First-principles data

formula  space group  system  lab value  functional  remark  magnetic moment [μB per atom]
Mn₂InGe  P4/mmm, #123  -  -  DFT-PBEsol  -  0.94
U₂Cu₄P₅  I4/mmm, #139  -  -  DFT-r2SCAN  -  0.36
Mn₂FeSi  I4/mmm, #139  -  -  DFT-PBEsol  doubtful  0.50
BaSrZrMnO₆  F-43m, #216  FM configuration  -  DFT-HSE06  -  0.30
Ir₂CoAl₃  P4/mmm, #123  -  -  r²SCAN+SOC  -  0.07
MnAu₉Cu₂  P4/mmm, #123  -  -  OFR2  -  0.37
Ni₆PtPd  Cm, #8  -  -  DFT-PBEsol  -  0.60
TiCo  Pm-3m  -1% biaxial strain in the (110) plane  -  LDA (VWN)  -  0.00
FeCo₄Mn  P6/mmm, #191  -  -  LDA+SOC  doubtful  0.57
spinel CoCr₂O₄  -  -  net moment = 0.0114 μB/atom (the net moment of a conical spiral, on a single crystal)  DFT-PBEsol  not the ground state  1.26
Fe₄CoNi₃  P4mm, #99  -  -  LAK  -  1.88
Rh₂Co₃  Fmmm, #69  -  -  DFT-PBEsol  -  1.19
TaVZr₂Se₈  P-1, #2  -  -  DFT-r2SCAN  -  0.17
Fe₁₁Si  Cmmm, #65  -  -  DFT-r2SCAN  -  2.32
MnRhCoSi  F-43m, #216  -1% isotropic strain within the (001) plane  -  DFT-r2SCAN  -  1.25
Sr₃Cr₂O₈  R-3m, #166  -  Sr3Cr2O8 (monoclinic, orbitally ordered, C2/c): saturation moment per atom = 0.1515 μB (single crystal, in a saturating field, 1.5 K, pulsed high-field magnetisation)  DFT-HSE06  -  0.15
Fe₁₄AlPb  Cmmm, #65  keeping the Fe₁₄AlGe lattice  -  DFT-PBEsol  -  1.74
LiBa2Fe2N3  C2/c  -  -  DFT-HSE06  -  0.00
FeSbO₄  I4₁md, #109  -2.4% isotropic strain within the (001) plane  -  DFT-r2SCAN  -  0.00
NpPd₅Al₂  I4/mmm, #139  -  -  PBEsol+SOC  not the ground state  0.40
Sn2VMo2S10  P-3m1  -  -  r²SCAN+SOC  -  0.08
VCr₂GaO₆  R3, #146  -  -  MVS  not the ground state  0.80
Sc₄TiTe₃  Pm-3m, #221  -  -  WC  doubtful  0.19
VCu₅  Cmmm, #65  keeping the VIr₅ lattice  -  DFT (LDA)  -  0.42